Benchmark for K2B6H6 (Fm-3m)

Volume. Calculations give 11.72 Å³/atom with GGA-PBEsol, 11.92 Å³/atom with SCAN, 12.67 Å³/atom with GGA-PBE, 12.1 Å³/atom with r²SCAN and 12.76 Å³/atom with PET-OMat-S (machine-learned potential). Measurements give 12.33 Å³/atom (diffraction).

Lattice constant a. Calculations give 8.69 Å with GGA-PBEsol. Measurements give 8.839 Å (diffraction).